Calculations on spinel Sn₃N₄ in Fd3̄m with DFT-PBE yield a D_calc of 7.180 g/cm^3, an average distance from each atom to its closest neighbor of 2.145 Å, a lattice parameter a of 9.136 Å and a min. NN distance for Sn of 2.122 Å. When it is measured, the density is 7.42 g/cm³ (γ, spinel) and a = 9.037 Å (powder, neutron diffraction).
Calculations on trigonal CSi₃O₈ in P3m1 with DFT-PBEsol yield a D_calc of 2.041 g/cm^3, an average distance from each atom to its closest neighbor of 1.502 Å, a lattice parameter a of 5.046 Å, a c lattice constant of 8.275 Å and a ⟨d⟩ from the C site to its 4 NNs of 1.392 Å.
Calculations on orthorhombic AgY in Cmcm with DFT (r2SCAN) yield a D_calc of 6.636 g/cm^3, an average distance from each atom to its closest neighbor of 3.021 Å, a lattice parameter a of 3.716 Å, a b-axis lattice constant of 11.04 Å, a c lattice constant of 4.798 Å and a ⟨d⟩ from the Y site to its 7 NNs of 3.094 Å.
With DFT-PBE, we obtain for orthorhombic SiC in Imm2 a D_calc of 3.094 g/cm^3, an average distance from each atom to its closest neighbor of 1.817 Å, a lattice parameter a of 2.917 Å, a b-axis lattice constant of 3.115 Å, a c lattice constant of 14.21 Å and a ⟨d⟩ from the C site to its 4 NNs of 1.827 Å. When SiC (mixed 4H and 6H, P63mc) is measured, the density is 3.21 g/cm³ (ceramic, sintered with 1.5 wt% C added, about 0.6 wt% O in powder).
Calculations on Sb2Se2Te in R-3m with PBE+D3(BJ) yield a D_calc of 6.299 g/cm^3, an average distance from each atom to its closest neighbor of 2.879 Å, a lattice parameter a of 4.110 Å, a c lattice constant of 28.60 Å and a ⟨d⟩ from the Sb site to its 3 NNs of 2.816 Å. In experiments on it, a = 4.105 Å (tetradymite type).
Calculations on trigonal ordered Ga₀.₇₅Al₀.₂₅P in P3m1 with DFT-PBEsol yield a D_calc of 3.702 g/cm^3, an average distance from each atom to its closest neighbor of 2.355 Å, a lattice parameter a of 3.840 Å, a c lattice constant of 12.65 Å and a ⟨d⟩ from the P site to its 4 NNs of 2.358 Å.
With DFT-PBEsol, we obtain for AuHgH3 in Pm-3m a D_calc of 11.89 g/cm^3, an average distance from each atom to its closest neighbor of 2.071 Å, a lattice parameter a of 3.825 Å and a ⟨d⟩ from the Au site to its 12 NNs of 2.704 Å.
Calculations on trigonal SnHf₂O₆ in P3̄m1 with DFT (r2SCAN) yield a D_calc of 9.826 g/cm^3, an average distance from each atom to its closest neighbor of 2.176 Å, a lattice parameter a of 3.539 Å, a c lattice constant of 8.905 Å and a ⟨d⟩ from the Sn site to its 8 NNs of 2.196 Å.
Calculations on TaNb3As2Sb2 in Pmm2 with DFT-PBEsol yield a D_calc of 9.331 g/cm^3, an average distance from each atom to its closest neighbor of 2.665 Å, a lattice parameter a of 3.548 Å, a b-axis lattice constant of 3.554 Å, a c lattice constant of 12.04 Å and a ⟨d⟩ from the Sb site to its 6 NNs of 2.752 Å.
With rev-vdW-DF2, we obtain for orthorhombic ordered Sn₀.₅Ge₀.₅Te₂ in Cmc2₁ a D_calc of 6.266 g/cm^3, an average distance from each atom to its closest neighbor of 2.815 Å, a lattice parameter a of 4.254 Å, a b-axis lattice constant of 14.66 Å, a c lattice constant of 11.93 Å and a ⟨d⟩ from the Sn site to its 8 NNs of 3.265 Å.
Calculations on tetragonal ordered CaZr₀.₅Ti₀.₅O₃ in P4mm with DFT-PBEsol yield a D_calc of 4.084 g/cm^3, an average distance from each atom to its closest neighbor of 2.023 Å, a lattice parameter a of 3.899 Å, a c lattice constant of 8.432 Å and an avg. 1NN shell distance (Ca site) of 2.721 Å.
Calculations on Pd2AuBi in Fm-3m with DFT-PBEsol yield a D_calc of 14.50 g/cm^3, an average distance from each atom to its closest neighbor of 2.845 Å, a lattice parameter a of 6.569 Å and a ⟨d⟩ from the Au site to its 8 NNs of 2.845 Å.